DFT results

Calculations on Sc2Au3Ga5 [Ibam] with r²SCAN yield a frequency of the lowest-lying optical mode of 10 cm-1, a highest zone-centre vibrational wavenumber excluding the longitudinal-optical (LO) shift of 266 cm-1 and an in-phase vibration frequency of Sc and its periodic replicas of 125.2 cm-1.

With G₀W₀@r2SCAN, we obtain for alpha-Li3BO3 a theoretical lowest direct QP bandgap (G0W0, before subtracting the exciton binding energy) of 9.08 eV.

Calculations on the (31-42) surface of Mg13Ir3 [R-3c] with r²SCAN yield an E_surf of 1.08 J m⁻².

With Meep, on r2SCAN+rVV10, we obtain for SrCdBi2 [I4/mmm] a dense L/S contrast of the mask of 93.3 % and a mask's best-focus shift between two pitches of 15.7 nm.

Calculations on SrRhF6 [P-1] with r²SCAN (remark: the magnetic order is undecided) yield a magnetization M of 0.12 μB/atom.

Calculations on HfRh2 [Pnma] with r²SCAN yield a shear modulus of elasticity of 67 GPa and a Young's modulus of elasticity of 182 GPa.

Calculations on anti-Ruddlesden–Popper Ca4As2O with r²SCAN yield a shear modulus of elasticity of 46 GPa and a Young's modulus of elasticity of 111 GPa.

With G₀W₀@PBEsol, we obtain for parkerite-type Ni3Bi2S2 (start: PBEsol) an electron lifetime at 2 eV (G0W0 on PBEsol) of 5.1 fs, an inelastic mean free path λ for electrons at 2 eV from one-shot GW with a PBEsol starting point of 1.6 nm, a PBEsol+G0W0 quasiparticle lifetime of holes 2 eV below the Fermi level of 5.5 fs, an inelastic mean free path λ_h for holes at 2 eV from one-shot GW with a PBEsol starting point of 0.39 nm and an inelastic mean free path λ for electrons at 5 eV from one-shot GW with a PBEsol starting point of 1.8 nm.

Calculations on Sc2VO4 [C2/m] with r2SCAN+U yield a density of 4.13 g/cc and a formation energy with respect to competing phases of 54 meV per atom.

With Boltzmann equation in PET-MAD, on a structure that the potential relaxed and DFT didn't, we obtain for Zn3Al2P2S3 [C2] (temperature: 300, grain: 20) a relative coherence contribution to the lattice thermal conductivity at 300 K (BTE, machine-learned potential) of 0.88 %, a Γ_4ph/Γ_total of heat-carrying modes (300 K, BTE, ML potential) of 5.8 %, a phonon mean free path at 50% cumulative lattice thermal conductivity at 300 K (BTE, machine-learning potential) of 226.8 nm, a κ_lat (a axis, 300 K, MLIP-BTE) of 14.58 W m-1 K-1, a MLIP-BTE κ_l ∥ b at 300 K of 12.28 W m-1 K-1 and a lattice thermal conductivity along the c axis at 300 K (BTE, MLIP) of 13.64 W m-1 K-1.

With r²SCAN, we obtain for Ta2CoSi2 [C2/m] a volume per atom of 13.9 Å^3/atom.

Calculations on CdBeTe2 [I-42d] with strained cells' levels (r2SCAN, without spin-orbit coupling) yield an electron deformation potential of 4.2 eV.

Calculations on LaIrO5 [P-1] with r2SCAN, with independent particles yield an optical constant k of the film at 193 nm of 0.72, a n (film, λ = 193 nm) of 2.10 and a thickness needed to block 193 nm light to OD 3 of 145 nm.

With r²SCAN, we obtain for Fe2CoSn3 [Cmmm] a largest atom-resolved magnetic moment of 2.69 Bohr magnetons, a μ_0M_s of 0.71 T, a magnitude of the spin polarisation of the Fermi-level density of states of 29 % and an E(lowest non-FM order) − E(FM) of 8 meV per magnetic atom.

Calculations on chalcopyrite CdSiAs2 with HSEsol yield a theoretical minimum direct band gap of 1.54 eV, a theoretical E_gap with SO coupling of 1.49 eV, a density of 5.17 g/cc and a formation energy with respect to competing phases of -54 meV per atom. In the lab, it shows a band gap of 1.55 eV (chalcopyrite, at Γ), a band gap of 1.55 eV and a density of 5.117 g/cm³ (chalcopyrite, X-ray).

With r²SCAN, we obtain for Dy6Ni2Pb [Immm] a density of 9.41 g/cc and an electronic density of states at the Fermi level N(E_F) of 0.83 per eV per atom.